Calculated properties

Within PBEsol, zircon-type lutetium phosphate (I4₁/amd, tetragonal) is found to have a shear modulus (VRH average) of 72.15 GPa, a Hill-averaged Young's modulus of 187.7 GPa, an elastic stiffness constant C11 of 293.9 GPa, an elastic stiffness constant C12 of 32.81 GPa and an elastic stiffness constant C13 of 104.1 GPa. Measurements on it find a shear modulus of 73.3 GPa (Hill average of elastic constants measured by Brillouin scattering), a Young's modulus of 192.1 GPa (Hill average of elastic constants measured by Brillouin scattering), a C11 of 320 GPa (Brillouin scattering), a C12 of 36 GPa (Brillouin scattering) and a C13 of 115 GPa (Brillouin scattering).

Within LDA, rock-salt rubidium bromide (Fm3̄m, cubic) is found to have a shear modulus (VRH average) of 8.43 GPa, a Hill-averaged Young's modulus of 21.86 GPa, an elastic stiffness constant C11 of 45.90 GPa, an elastic stiffness constant C12 of 3.83 GPa and an elastic stiffness constant C44 of 4.07 GPa. Experimentally, RbBr (Fm-3m) has a shear modulus of 6.46 GPa, a Young's modulus of 17 GPa (polycrystal, 298 K), a C11 of 31.63 GPa (NaCl type, single crystal, 298 K), a C12 of 4.93 GPa (fcc, single crystal, 300 K, adiabatic, ultrasonic) and a C44 of 4.085 GPa (4.2 K).

Within rev-vdW-DF2, graphite (carbon) (P6₃/mmc, hexagonal) (ε_biax = +1.2% in the (0001) plane) is found to have a shear modulus (VRH average) of 118.6 GPa, a Hill-averaged Young's modulus of 278.7 GPa, an elastic stiffness constant C11 of 975.4 GPa, an elastic stiffness constant C12 of 146.0 GPa, an elastic stiffness constant C13 of -10.90 GPa and an elastic stiffness constant C33 of 41.12 GPa. As measured, unstrained C (P63/mmc) has a C11 of 1109 GPa (single crystal, 300 K) and a C33 of 36.5 GPa. As measured, unstrained C (graphite (hexagonal), P63/mmc) has a C12 of 180 GPa (single crystal). As measured, unstrained C (graphite, P63/mmc) has a shear modulus of 9.7 GPa (polycrystal, 298 K, isotropic graphite, extrapolated to zero porosity), a Young's modulus of 1000 GPa (single crystal, whisker, tensile modulus along whisker axis) and a C13 of 15 GPa (single crystal, 293 K).

InB₃N₄ (P4̄3m, cubic) was studied in PBE, where its shear modulus (VRH average) equals 141.6 GPa, its Hill-averaged Young's modulus equals 359.9 GPa, its elastic stiffness constant C11 equals 438.7 GPa, its elastic stiffness constant C12 equals 172.9 GPa and its elastic stiffness constant C44 equals 147.8 GPa.

Within PBEsol, zinc-blende ZnS (pressurized to 10 GPa) is found to have a shear modulus (VRH average) of 31.50 GPa, a Hill-averaged Young's modulus of 86.93 GPa, an elastic stiffness constant C11 of 144.5 GPa, an elastic stiffness constant C12 of 108.8 GPa and an elastic stiffness constant C44 of 46.06 GPa. In experiments on ZnS (cubic ZnS structure, F-43m) at ambient pressure, the C44 is 46.2 GPa. In experiments on ZnS (cubic, F-43m) at ambient pressure, the shear modulus is 31.5 GPa, the C11 is 108 GPa (single crystal, 298 K) and the C12 is 65 GPa (single crystal). In experiments on ZnS (zinc blende, F-43m) at ambient pressure, the Young's modulus is 74.5 GPa.

Within PET-OMAD-S (machine-learned potential), Ti2Pt2GeSi (P-4m2) is found to have a shear modulus (VRH average) of 63.88 GPa, a Hill-averaged Young's modulus of 169.6 GPa, an elastic stiffness constant C11 of 261.3 GPa, an elastic stiffness constant C12 of 95.96 GPa, an elastic stiffness constant C13 of 134.7 GPa and an elastic stiffness constant C33 of 221.8 GPa.

2H-SiC (P63mc) (+0.8% biaxial strain in the (11-20) plane) was studied in PBEsol, where its shear modulus (VRH average) equals 182.6 GPa, its Hill-averaged Young's modulus equals 425.3 GPa, its energy difference ΔE with respect to the unstrained lattice equals 2.133 meV per atom, its mean biaxial stress (tension positive) equals 4.340 GPa and its Poisson's ratio νH in the Hill approximation equals 0.165. Measurements on unstrained SiC (6H, 15R and 3C mixture) find a Poisson's ratio of 0.165 (ceramic, hot-pressed, mixed polytypes). Measurements on unstrained SiC (phase not stated) find a shear modulus of 186 GPa and a Young's modulus of 400 GPa (fibre).

Within PET-OMAD-S (machine-learned potential), Ir3Ni (P-6m2) is found to have a shear modulus (VRH average) of 153.0 GPa, a Hill-averaged Young's modulus of 397.6 GPa, an elastic stiffness constant C11 of 614.4 GPa, an elastic stiffness constant C12 of 195.1 GPa, an elastic stiffness constant C13 of 210.4 GPa and an elastic stiffness constant C33 of 520.3 GPa.

Within PBEsol, Al₂PAs (P4̄m2, tetragonal) (ε_biax = +1.5% in the (001) plane) is found to have a shear modulus (VRH average) of 42.43 GPa, a Hill-averaged Young's modulus of 107.0 GPa, an elastic stiffness constant C11 of 138.1 GPa, an elastic stiffness constant C12 of 31.28 GPa and an elastic stiffness constant C13 of 56.89 GPa.

Within PET-MAD-S 1.6 (machine-learned potential), Ti₂AgAl (P3m1, trigonal) is found to have a shear modulus (VRH average) of 19.89 GPa, a Hill-averaged Young's modulus of 55.61 GPa, an elastic stiffness constant C11 of 103.6 GPa, an elastic stiffness constant C12 of 88.44 GPa, an elastic stiffness constant C13 of 62.80 GPa and an elastic stiffness constant C33 of 193.1 GPa.

Within PET-OMAD-S (machine-learned potential), TaSiC₂ (P4̄m2, tetragonal) is found to have a shear modulus (VRH average) of 80.45 GPa, a Hill-averaged Young's modulus of 213.8 GPa, an elastic stiffness constant C11 of 368.6 GPa, an elastic stiffness constant C12 of 87.88 GPa, an elastic stiffness constant C13 of 161.3 GPa and an elastic stiffness constant C33 of 318.9 GPa.

Within PET-MAD-S 1.6 (machine-learned potential), Nb₂MoRu (P4/mmm, tetragonal) is found to have a shear modulus (VRH average) of 80.72 GPa, a Hill-averaged Young's modulus of 210.3 GPa, an elastic stiffness constant C11 of 349.0 GPa, an elastic stiffness constant C12 of 104.4 GPa, an elastic stiffness constant C13 of 89.11 GPa and an elastic stiffness constant C33 of 338.2 GPa.

Within SevenNet-l3i5 (machine-learned potential), WTaC (R3m) is found to have a shear modulus (VRH average) of 57.90 GPa, a Hill-averaged Young's modulus of 159.3 GPa, an elastic stiffness constant C11 of 292.3 GPa, an elastic stiffness constant C12 of 169.2 GPa, an elastic stiffness constant C13 of 172.5 GPa and an elastic stiffness constant C33 of 309.3 GPa.

ScYAlN₃ (P3m1, trigonal) was studied in LDA, where its shear modulus (VRH average) equals 132.5 GPa, its Hill-averaged Young's modulus equals 330.3 GPa, its elastic stiffness constant C11 equals 395.8 GPa, its elastic stiffness constant C12 equals 139.2 GPa and its elastic stiffness constant C13 equals 107.8 GPa.

Within PET-MAD-S 1.6 (machine-learned potential), WMoCSi (P3m1, trigonal) is found to have a shear modulus (VRH average) of 138.1 GPa, a Hill-averaged Young's modulus of 352.0 GPa, an elastic stiffness constant C11 of 408.5 GPa, an elastic stiffness constant C12 of 134.0 GPa, an elastic stiffness constant C13 of 215.9 GPa and an elastic stiffness constant C33 of 401.1 GPa.

Within PBEsol, rock-salt lead telluride (Fm3̄m, cubic) is found to have a shear modulus (VRH average) of 27.32 GPa, a Hill-averaged Young's modulus of 68.18 GPa, an elastic stiffness constant C11 of 126.5 GPa, an elastic stiffness constant C12 of 4.31 GPa and an elastic stiffness constant C44 of 14.85 GPa. In the lab, it shows a shear modulus of 22.6 GPa, a Young's modulus of 56 GPa (cubic, 293 K, polycrystal average from single-crystal data), a C11 of 108 GPa (303.2 K, measured by Houston et al.), a C12 of 7.7 GPa (300 K) and a C44 of 13.1 GPa (single crystal).